NaLaFeTaO$_{6}$ (space group F$\bar{4}$3m) | r2SCAN | largest spin moment on one atom: 4.136 μB
K$_{2}$MnPI (space group Ima2), +3% biaxial strain in the (100) plane | PBE (remark: not the ground state) | largest spin moment on one atom: 3.975 μB | energy relative to the unstrained cell: 5.869 meV/atom | mean in-plane stress, positive in tension: 0.851 GPa
YScMn$_{2}$O$_{6}$ (space group P$\bar{3}$m1) | PBE (remark: not the ground state) | largest spin moment on one atom: 3.651 μB
La$_{2}$FeScO$_{6}$ (space group P4/mmm), at 5 GPa | PBE (remark: doubtful) | largest spin moment on one atom: 2.028 μB
CrPS$_{4}$, 2D slab | rVV10 | largest spin moment on one atom: 2.780 μB
EuO (space group Fm-3m), +1% uniaxial strain along [111] | HSE06 | largest spin moment on one atom: 6.707 μB [experimental value: unstrained EuO (rock salt, Fm-3m): ordered moment = 6.9 μB (for Eu)]
AgCrS2 (space group R3m) | LDA (VWN) | largest spin moment on one atom: 2.695 μB [experimental value: ordered moment = 2.66 μB (for Cr, at 1.5 K, by neutron diffraction, on a powder)]
rhombohedral BiFeO3 (space group R3c) | SCAN | largest spin moment on one atom: 3.965 μB [experimental value: ordered moment = 4.11 μB (rhombohedrally distorted perovskite, single crystal, for Fe)]
Rb6MnO4 (space group P63mc) | r2SCAN (remark: not the ground state) | largest spin moment on one atom: 3.677 μB
Pb$_{2}$TiTaO$_{6}$ (space group P4/mmm), +1.6% uniaxial strain along [110] | LDA (remark: doubtful) | largest spin moment on one atom: 0.000 μB
Hf3Co2PtPb3 (space group P-6) | PBE | largest spin moment on one atom: 0.000 μB
V2Cl3Br3, sheet | HSE06 | largest spin moment on one atom: 1.775 μB